Calculated properties

Compound & Space group & Case & Theory & Remark & Result & experiment \\
\hline
Mg5CrNi2O8 & P4/mmm & - & r2SCAN meta-GGA & doubtful: two programs disagree under PBEsol & largest atomic spin magnetic moment 3.098 μ_B & - \\
Mn2Cr3AlS8 & R-3m & - & PBEsol+SOC & - & largest atomic spin magnetic moment 4.088 μ_B; max. abs. orbital moment on a single atom 0.025 μ_B & - \\
C14H16Cu2N8S4 & P-1 & at 1.5 GPa & HSE06+D3(BJ) & - & largest atomic spin magnetic moment 0.592 μ_B & - \\
Mn2GeBr6 & P-31m & ordering with P-31m symmetry, 67% of pairs unlike & r2SCAN+rVV10 & - & largest atomic spin magnetic moment 4.509 μ_B & - \\
BaRhSbO6 & P-31c & - & GGA-PBEsol & - & largest atomic spin magnetic moment 1.012 μ_B & - \\
GdBi2O4Cl & P4/mmm & biaxially strained by -3% in the (001) plane & AM05+U & - & largest atomic spin magnetic moment 6.857 μ_B & - \\
Ru2Ir9Co & P4/mmm & biaxially strained by -2.4% in the (001) plane & MS1 & doubtful & largest atomic spin magnetic moment 1.569 μ_B & - \\
BaVI4 & P2/m & - & r2SCAN+D3(BJ)+SOC & - & largest atomic spin magnetic moment 2.682 μ_B; max. abs. orbital moment on a single atom 0.016 μ_B & - \\
CuCrO2 & P6_3/mmc & up-up-down-down antiferromagnetic order & DD-PBE0 & - & largest atomic spin magnetic moment 2.860 μ_B & CuCrO2 (R-3m): ordered moment 2.8 μB (for Cr, give or take 0.2, the largest moment of an elliptical helix, at 5 K, by neutron diffraction, on a single crystal) \\
Mg2MnWO6 & P2_1/c & magnetic ordering: ferromagnetic & SCAN & - & largest atomic spin magnetic moment 4.427 μ_B & - \\
SrRuTeO6 & P312 & biaxially strained by -2.25% in the (0001) plane & HISS & - & largest atomic spin magnetic moment 1.379 μ_B & - \\
Sr2TiCrO6 & P1 & - & r2SCAN meta-GGA & - & largest atomic spin magnetic moment 2.040 μ_B & - \\
Na2AuCoO4 & Pm & pressurized to 4 GPa & DD-r2SCANH & - & largest atomic spin magnetic moment 1.816 μ_B & - \\
SmSI & R-3m & - & HSE06+D3(BJ) & - & largest atomic spin magnetic moment 5.006 μ_B & - \\
NiPtF6 & P312 & - & TPSS & - & largest atomic spin magnetic moment 1.671 μ_B & - \\
LiCrS2 & P-3m1 & - & TASK & not the ground state & largest atomic spin magnetic moment 3.005 μ_B & ordered moment 2.26 μB (for Cr, powder neutron diffraction) \\
Sn2MnSe3S3 & Cm & biaxially strained by +0.5% in the (001) plane & HSE06 hybrid DFT & - & largest atomic spin magnetic moment 3.724 μ_B & - \\
RbFeO6I & P312 & pressurized to 5 GPa & AM05+U & - & largest atomic spin magnetic moment 3.830 μ_B & - \\
K2MnGeF6 & R-3 & biaxially strained by -2% in the (0001) plane & WC & - & largest atomic spin magnetic moment 4.542 μ_B & - \\
ordered FeI2.5Br0.5 & Cm & - & rVV10 & doubtful: the run may have ended in a false, metastable or unconverged electronic or spin state & largest atomic spin magnetic moment 1.048 μ_B & - \\
VIn3O6 & R3 & magnetic ordering: ferromagnetic & mBEEF & - & largest atomic spin magnetic moment 1.894 μ_B & - \\
Ti4IrCo & P4/mmm & +1.2% shear strain between [100] and [001] & r2SCAN meta-GGA & doubtful & largest atomic spin magnetic moment 1.110 μ_B & - \\
Ag2CoGeSe4 & Pmn2_1 & FM configuration & HISS & - & largest atomic spin magnetic moment 2.464 μ_B & - \\
MnIrO4 & P2/m & - & HSE06 hybrid DFT & doubtful & largest atomic spin magnetic moment 3.175 μ_B & - \\